CH<sub>3</sub>N<sub>3</sub>O<sub>2</sub>S [P-1, #2], pressure: 0.5 GPa / MGGAC / calculated band gap E<sub>g</sub> 4.85 eV
P2-CoNaO<sub>2</sub> [P6<sub>3</sub>/mmc, #194], shear strain of +3% between the [1-100] and [0001] directions / B3PW91 / calculated band gap E<sub>g</sub> 4.04 eV
GaPtV [Cmcm, #63] / HSE12s / calculated band gap E<sub>g</sub> 0.00 eV
Ga<sub>4</sub>AuAgPt<sub>2</sub> [Pm, #6], (010) in-plane biaxial strain of +2%, no out-of-plane cell relaxation / optB88-vdW / calculated band gap E<sub>g</sub> 0.00 eV
C<sub>8</sub>H<sub>6</sub>Br<sub>4</sub> [P-1, #2] / HSE06+D3 / calculated band gap E<sub>g</sub> 4.12 eV
Zn6TiO8 [Fm-3m] / TM / calculated band gap E<sub>g</sub> 1.41 eV
Kr [Im-3m, #229] / MN15 / calculated band gap E<sub>g</sub> 9.47 eV [lab value: Kr (solid): band gap 11.6 eV (direct)]
Zn<sub>3</sub>Cr [I4/mmm, #139], NM calculation / GGA-PBEsol / calculated band gap E<sub>g</sub> 0.00 eV
Sn<sub>4</sub>Ir<sub>3</sub> [R-3m, #166] / r²SCAN / calculated band gap E<sub>g</sub> 0.00 eV
ZrSiS4 [I41/amd], at 2 GPa / r²SCAN / calculated band gap E<sub>g</sub> 1.88 eV
Al<sub>8</sub>PAs<sub>5</sub>Sb<sub>2</sub> [R3m, #160], (11-20) in-plane biaxial strain of -1% / SCAN+rVV10 / calculated band gap E<sub>g</sub> 0.52 eV
Zr4O2SbS [P-6m2], +1.5% shear strain between [0001] and [1-100] / WC / calculated band gap E<sub>g</sub> 0.00 eV
Ni<sub>3</sub>MoSi<sub>5</sub> [P3m1, #156] / HSE / calculated band gap E<sub>g</sub> 0.00 eV
CrB-type VB [Cmcm], -4.5% uniaxial strain along [010], other dimensions held / GGA-PBEsol / calculated band gap E<sub>g</sub> 0.00 eV [lab value: unstrained VB (Cmcm): band gap 0 eV (metallic, no gap)]
MgTi3Ir4 [R-3m] / HSE / calculated band gap E<sub>g</sub> 0.00 eV
FeCoAl4O8 [F-43m] / r²SCAN (remark: not the ground state) / calculated band gap E<sub>g</sub> 0.00 eV
fcc Ar, pressure: 3 GPa / sX-LDA / calculated band gap E<sub>g</sub> 10.08 eV [lab value: Ar (fcc, Fm-3m) at ambient pressure: band gap 14.2 eV]
Co<sub>2</sub>Ni<sub>5</sub>SiGe<sub>3</sub> [P3m1, #156], shear strain of +5.4% between the [1-100] and [11-20] directions / TM / calculated band gap E<sub>g</sub> 0.00 eV
Fe<sub>3</sub>Sn [Pm-3m, #221] / GGA-PBEsol / calculated band gap E<sub>g</sub> 0.00 eV
Mn4SiC2As [P-6m2] / PBEsol+DMFT (remark: not the ground state) / calculated band gap E<sub>g</sub> 0.00 eV
Sn6S2PoTe3 [C2/m], +2.25% uniaxial strain along [010] / HSE / calculated band gap E<sub>g</sub> 0.00 eV
InYSe<sub>3</sub> [R3m, #160] / HSE06+D3(BJ) / calculated band gap E<sub>g</sub> 1.53 eV
AlIn<sub>3</sub>P<sub>4</sub> [R-3m, #166], +3% uniaxial strain parallel to [0001] / DFT-LDA / calculated band gap E<sub>g</sub> 0.00 eV [lab value: AlIn3P4 (alloy, P63mc): band gap 2.05 eV (nanostructure, 300 K, cathodoluminescence)]
BiMgKI<sub>6</sub> [P312, #149], (0001) in-plane biaxial strain of +1% / r2SCANh / calculated band gap E<sub>g</sub> 3.69 eV